Calculated properties

HSE06 run on (100)-oriented In3PAs2 surface in Imm2, orthorhombic, thickness t = 6.4 Å finished: conduction band minimum below the vacuum level = 4.31 eV
PBEsol run on (11-20)-oriented CdZn4S5 surface in R3m, rhombohedral, thickness t = 7.7 Å finished: conduction band minimum below the vacuum level = 3.85 eV
PBE run on (11-20)-oriented HgSnCO surface in R3m, rhombohedral, thickness t = 14.5 Å finished: conduction band minimum below the vacuum level = 5.07 eV
HSE06@PBE run on alpha-GeSe in Pnma, sheet, 2 layers finished: conduction band minimum below the vacuum level = 3.32 eV [expt.: GeSe (Pnma): electron affinity 4.27 eV (ionisation energy less the band gap)]
LDA run on (110)-oriented zinc-blende iron mononitride surface in F-43m, cubic, thickness t = 5.9 Å (remark: doubtful) finished: conduction band minimum below the vacuum level = 5.39 eV
PBE run on rock-salt BaSe in Fm-3m, (001) surface, 10.0 Å film finished: conduction band minimum below the vacuum level = 2.26 eV [expt.: BaSe (cubic, Fm-3m): electron affinity 0.95 eV (298 K)]
HSE06 run on (11-20)-oriented wurtzite indium antimonide surface in P63mc, hexagonal, thickness t = 11.7 Å finished: conduction band minimum below the vacuum level = 3.85 eV [expt.: InSb (cubic, F-43m): electron affinity 4.59 eV]
LDA run on Sr2OS in R-3m, (11-20) surface, 5.9 Å film finished: conduction band minimum below the vacuum level = 1.97 eV
PBEsol+D3 run on (010)-oriented In2Al2PAs3 surface in Cm, monoclinic, thickness t = 8.2 Å finished: conduction band minimum below the vacuum level = 3.96 eV
revPBE run on (110)-oriented tantalum carbide surface in F-43m, cubic, thickness t = 6.8 Å finished: conduction band minimum below the vacuum level = 3.93 eV
r2SCAN run on (11-20)-oriented GaAlSb2 surface in P3m1, trigonal, thickness t = 8.7 Å finished: conduction band minimum below the vacuum level = 3.95 eV
HSE06@PBE run on (10-10)-oriented wurtzite magnesium oxide surface in P63mc, hexagonal, thickness t = 11.5 Å finished: conduction band minimum below the vacuum level = 2.37 eV [expt.: MgO (Fm-3m): electron affinity 0.85 eV]
PBE run on BAs, sheet finished: conduction band minimum below the vacuum level = 4.23 eV
r²SCAN+rVV10 run on (11-20)-oriented barium hafnium sulfide surface in P3m1, trigonal, thickness t = 8.9 Å finished: conduction band minimum below the vacuum level = 2.39 eV
LDA run on orthorhombic germanium monosulfide in Pnma, orthorhombic, sheet, 1 monolayer finished: conduction band minimum below the vacuum level = 3.61 eV [expt.: GeS (Pnma): electron affinity 4.11 eV (photoemission ionisation energy minus band gap)]
PBE0+D4 run on In4Te2SeS in Pm, monoclinic, sheet, 1 monolayer finished: conduction band minimum below the vacuum level = 3.68 eV
revPBE run on CdZnTe2, (110) film, t ≈ 9 Å, outermost Te atoms replaced with S finished: conduction band minimum below the vacuum level = 4.22 eV
vdW-DF-cx run on 2H-WTe2 in P63/mmc, sheet, 2 layers finished: conduction band minimum below the vacuum level = 3.77 eV
PBE+D3(BJ) run on SbGaSe2Te, sheet (remark: doubtful) finished: conduction band minimum below the vacuum level = 4.29 eV
LAK run on (110)-oriented HfSnS4 surface in Imma, orthorhombic, thickness t = 10.3 Å finished: conduction band minimum below the vacuum level = 4.93 eV
r2SCAN run on wurtzite GaSb in P63mc, (10-10) surface, 11.2 Å film finished: conduction band minimum below the vacuum level = 4.03 eV [expt.: GaSb (zincblende, F-43m): electron affinity 4.03 eV (298 K)]
HSE06@PBE run on (010)-oriented Ga3AlAs3Sb surface in Cm, monoclinic, thickness t = 10.2 Å finished: conduction band minimum below the vacuum level = 4.04 eV
SCAN run on MoTe2, sheet finished: conduction band minimum below the vacuum level = 3.74 eV
PBE run on W4Te5Se3, sheet (remark: doubtful) finished: conduction band minimum below the vacuum level = 3.35 eV
PBE run on indium tantalate, (001) film, t ≈ 8 Å, outermost O atoms replaced with Te finished: conduction band minimum below the vacuum level = 4.53 eV
PBEsol run on (010)-oriented KLaC2O6 surface in Cm, monoclinic, thickness t = 10.4 Å finished: conduction band minimum below the vacuum level = 2.11 eV
PBE run on (001)-oriented monoclinic zirconium dioxide surface in P21/c, monoclinic, thickness t = 10.6 Å (remark: doubtful: the cells may differ in a second way, such as a distortion that only some of them made, so their differences needn't come from the stated change) finished: conduction band minimum below the vacuum level = 3.18 eV [expt.: ZrO2 (phase not stated): electron affinity 2.5 eV]
TPSS run on PbF2 in Fm-3m, (111) surface, 13.8 Å film finished: conduction band minimum below the vacuum level = 2.14 eV
PBE+D3(BJ) run on Al2TeSe in R3m, rhombohedral, sheet, N = 2 layers (remark: doubtful) finished: conduction band minimum below the vacuum level = 3.97 eV
PBEsol+D3(BJ) run on quartz (silica) in P3221, trigonal, (0001) face, thickness t = 11.0 Å finished: conduction band minimum below the vacuum level = 4.73 eV [expt.: SiO2 (phase not stated): electron affinity 0.9 eV]
HSE06@PBE run on (010)-oriented PbSn2O3 surface in P21/m, monoclinic, thickness t = 3.9 Å finished: conduction band minimum below the vacuum level = 3.16 eV
PBEsol run on (11-20)-oriented InAlPAs surface in R3m, rhombohedral, thickness t = 4.1 Å finished: conduction band minimum below the vacuum level = 3.74 eV